Calculated properties

RhAu8 (I4/mmm) was studied in DFT-r2SCAN, where its energy of formation equals 0.05 eV/atom. Ga₂Ag₂Pr (I4/mmm, #139) was studied in BEEF-vdW, where its energy of formation equals -0.28 eV/atom. RhFe₄Mn₅ (P4/mmm, #123) was studied in WC, where its energy of formation equals 0.07 eV/atom. Within DFT-PBEsol, ZrNa₂SO₆ (R3̄, #148) is found to have an energy of formation of -1.99 eV/atom. Within DFT-PBEsol, CuCrTe2 (Cm) (remark: not the ground state; doubtful: it includes the strain energy of another functional's geometry) is found to have an energy of formation of 0.04 eV/atom. Within HSE06+D3(BJ), ordered In₀.₅Al₀.₅S₀.₂₅Te₀.₇₅ (P3m1, #156) (remark: doubtful: it includes the strain energy of another functional's geometry) is found to have an energy of formation of -0.43 eV/atom. ordered Sn₀.₅Ge₀.₂Si₀.₃ (R3m, #160) was studied in DFT-PBEsol, where its energy of formation equals 0.11 eV/atom. PtSe2 (P63/mmc) was studied in rev-vdW-DF2, where its energy of formation equals 0.01 eV/atom. AgPt₄U (F4̄3m, #216) was studied in DFT-r2SCAN (remark: doubtful: the cells may be in different spin or electronic states, so their differences needn't come from the stated change), where its energy of formation equals -0.56 eV/atom. Within DFT-HSE06, Al₂MgSe₂S₂ (C2, #5) is found to have an energy of formation of -1.21 eV/atom. Within SevenNet-l3i5 (machine-learned potential), ordered Zr₀.₅Ti₀.₅PdCuAl (P4̄m2, #115) is found to have an energy of formation of -0.57 eV/atom. Within DFT-PBEsol, Rh2CuGe (Fm-3m) is found to have an energy of formation of -0.39 eV/atom. Within vdW-DF-cx, PdIrCoY₄ (P2/m, #10) (remark: doubtful: it includes the strain energy of another functional's geometry) is found to have an energy of formation of -0.56 eV/atom. Within DFT-r2SCAN, CuAg₃Co₃ (Cm, #8) is found to have an energy of formation of 0.31 eV/atom. Within DFT-r2SCAN, InPt₂Zr (Pm3̄m, #221) is found to have an energy of formation of -0.87 eV/atom. Within DFT-HSE06, C₄H₇BrINO₂ (Cc, #9) is found to have an energy of formation of -0.39 eV/atom. Within DFT-r2SCAN, BiAlBr6 (R-3) is found to have an energy of formation of -1.09 eV/atom. Pb₄GeS₂Se₃ (R3̄m, #166) was studied in BEEF-vdW (remark: doubtful: it includes the strain energy of another functional's geometry), where its energy of formation equals -0.51 eV/atom. Experiment gives NiSe2 (Pa-3) a formation enthalpy of -26 kcal/mol (298 K). NiSe2 (Pa-3) was studied in DFT-r2SCAN (remark: doubtful: it includes the strain energy of another functional's geometry), where its energy of formation equals -0.25 eV/atom. Within revTPSS, NiPt₂Fe₂Mn (P4/mmm, #123) (remark: not the ground state; doubtful: it includes the strain energy of another functional's geometry) is found to have an energy of formation of -0.15 eV/atom. ordered GeS₀.₅Se₁.₅ (Pm, #6) was studied in rev-vdW-DF2, where its energy of formation equals -0.17 eV/atom. Measurements on PtTe2 (P-3m1) find a formation enthalpy of -81 kJ/mol (powder, 298.15 K, calorimetry). PtTe₂ (P6₃mc, #186) was studied in rev-vdW-DF2, where its energy of formation equals -0.35 eV/atom. Within rev-vdW-DF2, Rh₃BaGe₂ (P6/mmm, #191) (remark: doubtful: it includes the strain energy of another functional's geometry) is found to have an energy of formation of -0.47 eV/atom. In₆NiCuPd₄ (I4/mmm, #139) was studied in DFT-r2SCAN, where its energy of formation equals -0.39 eV/atom.